Simulation summary

Within GW (G0W0 from r2SCAN), K2SnAs2S6 [P-3] is found to have a computed band gap of 2.2 eV. Experimentally, it has an optical gap of 1.89 eV (at an unstated temperature, by diffuse reflectance, on a powder). TlPuS2 [R-3m] was studied in DFT-HSE06, where its computed band gap equals 2.0 eV. RbLaCu2F8 (rubidium lanthanum copper fluoride) [I422, tetragonal] was studied in r2SCAN+U, where its computed band gap equals 3.6 eV. SnN2I2 [C2/m] was studied in DFT-HSE06, where its computed band gap equals 2.7 eV. Fe3O4 (iron oxide) [Imma, orthorhombic] was studied in DFT-HSE06, where its computed band gap equals 0.8 eV. La6Ge3N2 [I4/mmm, tetragonal] was studied in DFT-HSE06, where its computed band gap equals 0.0 eV. Sr4NiRu3O12 (strontium nickel ruthenium oxide) [Im-3m, cubic] was studied in DFT-HSE06, where its computed band gap equals 0.0 eV. Within DFT-HSE06, Be2Rb2Si2O7 [Pnn2, orthorhombic] is found to have a computed band gap of 6.2 eV.